DFT results

According to PBEsol, orthorhombic AsAuKRb (space group Ama2, no. 40) has a bulk elastic modulus of 21 GPa. According to HSE12s, trigonal Cu2Eu3Mg2P4 (space group P-3m1, no. 164) has a volume per atom of 21.6 Å^3/atom. According to PBEsol, tetragonal BMg3N3 (space group P4/mmm, no. 123) (under uniaxial strain of -1.2% in the [110] direction) (remark: without LO-TO splitting) has a highest Γ-point phonon frequency of 1743 cm^-1. At the SCAN level, tetragonal Ge2Ni2PdV (space group P4mm, no. 99) (remark: doubtful: it includes the strain energy of another functional's geometry) shows a formation energy per atom of -0.35 eV/atom. According to PET-MAD-S 1.6 (machine-learned potential), monoclinic As3Ga3InN (space group Pm, no. 6) (under uniaxial strain of +2.4% in the [001] direction) has a lowest zone-centre optic mode frequency (negative when imaginary) of 61.66 cm^-1. At the HSE06 level, Zn2HfO4 (space group Fd-3m) shows a calculated direct band gap of 4.408 eV. According to r2SCAN, trigonal Ag2BaCaZn2 (space group P-3m1, no. 164) (remark: without LO-TO splitting) has a highest Γ-point phonon frequency of 177 cm^-1. According to mTASK, tetragonal LiNRb2 (space group P-4m2, no. 115) has a DOS within ~0.4 eV of E_F of 0.529 states/eV per atom. According to PBEsol, cubic CrGe (space group P213, no. 198) (+1% isotropic strain within the (001) plane) has a total magnetic moment per atom of 0.39 μB/atom. According to MS1, hexagonal CNNbTa (space group P-6m2, no. 187) has a DOS within ~0.2 eV of E_F of 0.485 states/eV per atom. At the MACE-MPA-0 (machine-learned potential) level, orthorhombic GeSiTi2Y2 (space group Imma, no. 74) shows a modulus of rigidity (Hill average) of 53.93 GPa, an isotropic Young's modulus in the Voigt–Reuss–Hill (VRH) scheme of 133.2 GPa, a highest Gamma-point phonon wavenumber of the calculated cell of 276.6 cm^-1, an YTiGe–YTiSi mixing energy (P4/nmm endmembers as reference) of 1.370 meV/atom, a ν_H of 0.235 and a longitudinal sound speed in the polycrystalline material of 5.564 km/s. At the r2SCAN level, orthorhombic GeK4P4Si (space group I222, no. 23) (ε = +2% along [001], all other strain components zero) shows a strain-induced change in total energy of 1.604 meV/atom and an applied uniaxial stress (σ > 0 for tension) of 0.894 GPa. At the r2SCAN level, monoclinic Ca5MgS6 (space group C2/m, no. 12) (remark: doubtful) shows an average electron effective mass of 0.43 m₀. At the r2SCAN level, cubic IrSiTa (space group F-43m, no. 216) (-1.5% isotropic strain within the (001) plane) shows a volume per atom of 17.1 Å^3/atom. In the lab, unstrained IrSiTa (Pnma) shows a volume of 14.64 Å³/atom (diffraction). At the LDA (VWN) level, cubic RhSbV (space group F-43m, no. 216) (at 2.5 GPa) shows a DOS within ~0.2 eV of E_F of 0.953 states/eV per atom, a mean Fermi velocity ⟨v_F⟩ of 1.668 10⁵ m/s, a spin polarization near E_F of 97.28 % and a largest on-site spin moment of 1.041 Bohr magnetons. At the WC level, rhombohedral Fe2ILiO6 (space group R3, no. 146) (remark: doubtful: it includes the strain energy of another functional's geometry) shows a formation energy per atom of -1.06 eV/atom. At the rVV10 level, trigonal ReS3TeV (space group P3m1, no. 156) (lattice parameters set to MoReS3Te values) (remark: without LO-TO splitting) shows a highest Γ-point phonon frequency of 400 cm^-1. According to PBEsol, trigonal Ca2MgSe3 (space group P-3m1, no. 164) (lattice parameters set to Ca2MgS3 values) has a static relative permittivity of 11.0. At the HSE06 level, Na2LiAu3C6 (space group R32) (remark: doubtful: it includes the strain energy of another functional's geometry) shows a LiAuC2–NaAuC2 mixing energy (P-6m2 endmembers as reference) of 3.749 meV/atom. According to HSE06+D3(BJ), Cu2SnCl6 (space group R3) (+3% biaxial strain in the (0001) plane) has a calculated direct band gap of 2.389 eV, a strain-induced change in total energy of 7.859 meV/atom and an average in-plane stress (tensile positive) of 1.765 GPa. According to AM05, hexagonal Ag5Sr (space group P6/mmm, no. 191) has a volume per atom of 21.0 Å^3/atom. Experimentally, it has a volume of 21.29 Å³/atom (diffraction). At the r2SCAN level, trigonal KRhTe2 (space group P-3m1, no. 164) shows a lowest zone-centre optic mode frequency (negative when imaginary) of 92.47 cm^-1, an average lattice thermal conductivity at room temperature of 5.008 W/(m K), a lattice thermal conductivity perpendicular to the c axis at room temperature of 6.449 W/(m K), a c-axis component of the lattice thermal conductivity tensor at room temperature of 2.126 W/(m K) and an isotropic average of the lattice thermal conductivity tensor at room temperature in the absence of isotopic disorder of 5.105 W/(m K). According to GW (G0W0 from HSE06), rhombohedral AlGa2N5Sc2 (space group R3m, no. 160) (at 9 GPa) has a calculated bandgap of 1.95 eV. At the MACE-MPA-0 (machine-learned potential) level, CaGe4O9 (space group C2) (+1% biaxial strain in the (010) plane, other dimensions held) shows a strain-induced change in total energy of 2.162 meV/atom and an average in-plane stress (tensile positive) of 2.693 GPa. According to PBEsol, tetragonal Mg3Te5Zn2 (space group I-4m2, no. 119) (under uniaxial strain of +1.5% in the [001] direction) has a volume per atom of 31.2 Å^3/atom. At the GW (G0W0 from r²SCAN) level, tetragonal In2Se4Zn (space group P-42m, no. 111) (+1% isotropic strain within the (001) plane) shows a calculated bandgap of 1.98 eV. Experimentally, unstrained In2Se4Zn (phase not stated) has a band gap of 1.82 eV (single crystal, photoelectric measurements). At the HSE06+D3(BJ) level, trigonal S2Se4SnZr2 (space group P3m1, no. 156) shows a volume per atom of 23.1 Å^3/atom. According to PBEsol+SOC, rhombohedral AlGaN2 (space group R-3m, no. 166) (at 3 GPa) has a calculated bandgap of 2.42 eV. At the rev-vdW-DF2 level, 2H-SnS2 (space group P-3m1) (+1.6% uniaxial strain along [11-20]) shows a lowest zone-centre optic mode frequency (negative when imaginary) of 187.0 cm^-1, an average lattice thermal conductivity at room temperature of 8.685 W/(m K), a lattice thermal conductivity perpendicular to the c axis at room temperature of 11.97 W/(m K), a c-axis component of the lattice thermal conductivity tensor at room temperature of 2.106 W/(m K) and an isotropic average of the lattice thermal conductivity tensor at room temperature in the absence of isotopic disorder of 8.840 W/(m K). When SnS2 (P-3m1) is measured, the thermal conductivity is 3.45 W/(m K) (nanostructure, 16 nm, in the basal plane, 295 K, microfabricated thermoelectric measurement platform). At the SevenNet-l3i5 (machine-learned potential) level, orthorhombic BeFH (space group I212121, no. 24) shows a highest Gamma-point phonon wavenumber of the calculated cell of 2134 cm^-1 and a BeH2–BeF2 mixing energy (I-42d endmembers as reference) of 8.517 meV/atom. According to HSE06+D3, orthorhombic BrClLuScTe2 (space group Pmm2, no. 25) (+1.5% isotropic strain within the (001) plane) has a maximum first-shell Lu–neighbour separation r_max of 3.008 angstrom and an ε_zz (z normal to the (001) plane) of -0.592 %. At the PBEsol level, tetragonal PdTi8 (space group I4/mmm, no. 139) shows a volume per atom of 16.1 Å^3/atom.